Calculated properties

Compound  Space group  Case  Functional  Remark  Result  expt.
Sr2Sc2O5  Cmce  (001) surface  r²SCAN  -  surface energy 0.80 J/m²  -
half-Heusler YNiBi  F-43m  -  r²SCAN  -  density 8.83 g/cm³; energy above competing phases -3 meV/atom; cohesive energy 4.44 eV/atom  -
Ba2CuScO4  P4/mmm  gap: HSE06, wavelength: 589, thickness: 500  an independent-particle absorption spectrum (r²SCAN, shifted to HSE06's gap)  -  computed height of the onset of absorption above the band gap 0.13 eV; refractive index at 589 nm 2.10; birefringence at 589 nm 0.016  -
tetragonal ZrOS  P4/nmm  -  HSE06  -  computed least direct gap 1.63 eV  -
CaGeTe$_2$  No. 6  -  r²SCAN  -  lattice thermal conductivity in its best direction at 300 K by the Boltzmann equation in r2SCAN 4.64 W/(m K)  -
KTaO3  Pm-3m  -  HSE06  -  computed least direct gap 4.23 eV  smallest direct gap = 4.35 eV (single crystal, spectroscopic ellipsometry)
Ca$_2$Ni$_3$O$_8$  No. 12  -  r²SCAN+U+rVV10  -  net magnetic moment 0.00 μB per atom  -
BBe$_3$Co$_4$  No. 123  (203) slab  GGA-PBEsol  -  surface energy 3.19 J/m²  -
C$_4$Nb$_3$Zr  No. 166  -  GGA-PBEsol  -  logarithmic mean energy of the phonons that couple 30.8 meV; London penetration depth without defects 46 nm; coherence length without defects 54 nm; spread of the superconducting gap over the Fermi surface 32 %; product of λ and the phonons' mean square energy 1331 meV²  -
MgNa$_2$O$_4$Si  No. 7  -  a photodiode's simulation (drift-diffusion, with HSE06's gap and AMSET on r²SCAN's bands)  for evenly absorbed light, since the calculation absorbs none  photodiode bandwidth 0.65 GHz; saturation current density 189.7 A/cm²  -
3R-CuO$_2$Rh  -  -  r²SCAN+U+rVV10  -  volume 11.6 Å³ per atom  volume = 11.71 Å³/atom (diffraction)
MgNi$_2$Y$_2$  No. 127  -  r²SCAN  -  shear modulus 29 GPa; Young's modulus 76 GPa  -
BaAsF  Cmcm  -  r²SCAN+rVV10  -  bulk modulus 50 GPa  -
B$_3$CrMn  No. 63  -  r²SCAN  -  shear modulus 202 GPa; Young's modulus 470 GPa  -
Sc$_2$SeSi  No. 63  (010) slab  r²SCAN+rVV10  -  surface energy 0.49 J/m²  -
InLuO$_3$  No. 73  -  r²SCANh  -  volume 13.5 Å³ per atom  -